DFT results

GLLB-SC run on ordered ZnS0.625Se0.375 (P3m1), -1% [1-100] uniaxial strain finished: hole conductivity effective mass (directional harmonic mean) = 0.490 m_0
AM05 run on Ru2WTa (Pmmm) finished: density of electronic states g(E) within roughly 0.2 eV on either side of the Fermi level = 1.054 states/eV per atom, mean carrier speed at the Fermi energy = 4.264 10⁵ m/s
LDA run on Sn3C5 (P-43m) finished: ΔEf = 1.22 eV per atom
r2SCAN run on ordered Sn0.5Ge0.5S (Cm), under biaxial strain of +0.75% in the (001) plane (remark: doubtful: it relaxed to a cell whose proportions differ from the given one's by over 8%) finished: cell volume per atom = 23.4 Å³ per atom
MACE-MPA-0 (machine-learned potential) run on In5P3Sb2 (Cm), +3.6% biaxial strain in the (001) plane finished: strain energy = 16.80 meV/atom, mean in-plane stress (negative in compression) = 2.431 GPa
PBE run on Cu2Pd5 (C2/m), +1.8% [100]/[010] shear strain finished: theoretical energy gap = 0.00 eV
rev-vdW-DF2 run on SnVSe4 (P2/m) finished: density of electronic states g(E) within roughly 0.4 eV on either side of the Fermi level = 0.563 states/eV per atom, maximum local spin moment = 0.896 μB
PBE run on Ca2ScTaO6 (I4/m) (remark: doubtful) finished: CBM effective mass = 0.91 m_0
MACE-MPA-0 (machine-learned potential) run on Ta2WTiO8 (Pm) (remark: doubtful: it relaxed to a cell whose proportions differ from the given one's by over 8%; without LO-TO splitting) finished: highest Γ-point phonon frequency = 676 cm-1
HSE06@PBE run on alpha-silicon nitride (P31c), -1% [0001] uniaxial strain finished: theoretical minimum direct band gap = 6.061 eV; vs measured: unstrained Si3N4 (P31c): optical gap = 5.6 eV (powder, diffuse reflectance edge)
PBE0@PBE run on monoclinic TaBiBa2O6, under biaxial strain of -1% in the (001) plane finished: theoretical minimum direct band gap = 4.185 eV; vs measured: TaBiBa2O6 (R-3): band gap = 3.2 eV (film, 40 nm, optical absorption)
HSE03 run on SnMg2Br6, 2D form finished: E_vac − E_VBM = 6.67 eV
PBEsol run on CaCu5-type Pt5Nd finished: cell volume per atom = 18.0 Å³ per atom; vs measured: volume = 18.12 Å³/atom (diffraction)
PBEsol run on Cs6ZnSnS6 (Cm), +2.4% biaxial strain in the (100) plane finished: strain energy = 2.935 meV/atom, mean in-plane stress (negative in compression) = 0.561 GPa
LDA run on BN (boron nitride) (P-6m2) finished: cell volume per atom = 8.7 Å³ per atom; vs measured: BN (F-43m): volume = 5.91 Å³/atom (diffraction)
HSE06@PBE run on Ga5AlAs6 (P3m1), -1.2% biaxial strain in the (0001) plane finished: theoretical energy gap = 1.52 eV
PBE run on In3GaSb4 (R3m), +0.75% uniaxial strain along [0001] finished: average lateral strain = -0.173 %
PBE run on TlZnGd (P63/mmc), under biaxial strain of +1.6% in the (0001) plane finished: maximum local spin moment = 7.082 μB
PBEsol run on monoclinic tungsten trioxide (P21/c), under biaxial strain of +0.8% in the (001) plane (remark: doubtful) finished: hole conductivity effective mass (directional harmonic mean) = 1.754 m_0
rSCAN run on Sn2Co3Mn3 (P-4m2) finished: density of electronic states g(E) within roughly 0.2 eV on either side of the Fermi level = 0.531 states/eV per atom, spin polarisation in the vicinity of the Fermi level = -16.09 %, maximum local spin moment = 3.464 μB
PET-OMAD-S (machine-learned potential) run on GaBAsSb (R3m) finished: arithmetic mean of the Voigt and Reuss shear moduli = 48.60 GPa, polycrystalline Young's modulus (Hill) = 121.0 GPa, elastic stiffness constant C11 = 150.3 GPa, elastic stiffness constant C12 = 45.79 GPa, elastic stiffness constant C13 = 36.95 GPa, elastic stiffness constant C33 = 172.3 GPa
PET-OMat-S (machine-learned potential) run on Al (aluminum) finished: arithmetic mean of the Voigt and Reuss shear moduli = 26.71 GPa, polycrystalline Young's modulus (Hill) = 71.72 GPa, Poisson's ratio (Hill) = 0.343, longitudinal sound speed in the polycrystalline material = 6.397 km/s, aggregate shear-wave velocity VS = 3.129 km/s, θD from the mean sound velocity = 411.6 K; vs measured: shear modulus = 26.5 GPa (fcc, polycrystal), Young's modulus = 69 GPa (bulk), Poisson's ratio = 0.33 (fcc), longitudinal speed of sound = 6.42 km/s (approximate), transverse speed of sound = 3.13 km/s (at 5 MHz), Debye temperature = 428 K (compiled low-temperature limit)
PET-OMat-S (machine-learned potential) run on ordered Sn0.5Ge0.5 (P63mc) finished: cell volume per atom = 30.1 Å³ per atom
PBE run on AlScAs2 (P3m1), under 4 GPa pressure finished: unit cell dimension a = 4.083 Å, unit-cell edge length c = 6.834 Å, theoretical density = 3.732 g/cm^3, mean nearest-neighbour (NN) spacing = 2.477 Å, mean distance between the arsenic site and the 4 closest atoms = 2.523 Å